Formula & Space group & Case & Method & Computed energy band gap [eV] & expt. \\
\hline
CrMoN2 & R-3m & on the lattice of TiMoN2 & PBE & 0.00 & - \\
Cu2O & Pn-3m & +4.5% uniaxial strain along [110], other dimensions held & GW (G0W0@PBE) & 1.17 & unstrained Cu2O (cuprite, Pn-3m): band gap 2.17 eV (single crystal, 1.2 K, optical absorption) \\